Heusler MnNi2Sn [No. 225], under uniaxial strain of +2% in the [110] direction, other dimensions fixed | PBEsol | computed energy band gap 0.00 eV
Hf3SnS8, two-dimensional crystal, lattice parameters set to SnPt3S8 values | HSEsol | computed energy band gap 0.84 eV
2H-silicon, +4.5% (0001) biaxial strain | optB86b-vdW | computed energy band gap 0.28 eV; vs measured: unstrained Si (4-layer polytype, P63/mmc): band gap = 1.2 eV (optical transmission)
thortveitite-type indium disilicate, lattice parameters set to Y2Si2O7 values | MS2 | computed energy band gap 2.55 eV
SiO2 (silicon dioxide) [No. 64], +0.5% strain applied along the [010] axis | HSE06@PBE | computed energy band gap 7.19 eV; vs measured: unstrained SiO2 (α-quartz, P3121): band gap = 8.9 eV
Mg3Sb2 (magnesium antimonide) [No. 164], -2% (10-10) biaxial strain | LDA (VWN) | computed energy band gap 0.00 eV; vs measured: unstrained Mg3Sb2 (hexagonal, P-3m1): band gap = 0.82 eV
GeBi2Sb2Te7 [No. 164], +0.5% (0001) biaxial strain | rev-vdW-DF2 | computed energy band gap 0.22 eV
SnGeSi2O8 [No. 5], -1.6% strain applied along the [100] axis | r2SCAN | computed energy band gap 4.11 eV
ZrCl4 (zirconium(IV) chloride) [No. 13], at a pressure of 3 GPa | GW (G₀W₀@PBE) | computed energy band gap 5.33 eV
CoFe [No. 74], ε_biax = +1.6% in the (001) plane, all other strains zero | PBEsol | computed energy band gap 0.00 eV; vs measured: unstrained CoFe (phase not stated): band gap = 0 eV (metallic, no gap)
W3MoO12 [No. 25], -1.5% (001) biaxial strain | PBE | computed energy band gap 0.34 eV
NaLiMn2S4 [No. 6] | LAK | computed energy band gap 0.00 eV
Sr3Zr2HfO9 [P-3m1] | HSE06@PBE | computed energy band gap 5.27 eV
InAlO3 [No. 74], at a pressure of 9 GPa | PBE | computed energy band gap 1.92 eV
Ga2TeSe [No. 186], -3% (0001) biaxial strain | r2SCAN+rVV10 | computed energy band gap 1.01 eV; vs measured: GaTe0.5Se0.5 (alloy, monoclinic, C2/m): band gap = 1.8 eV (nanostructure, photoluminescence)
Ba2YNbO6 (BYNO) [No. 225], +0.75% strain applied along the [111] axis | PBE | computed energy band gap 2.99 eV; vs measured: unstrained Ba2YNbO6 (Fm-3m): band gap = 3.8 eV (powder, diffuse reflectance)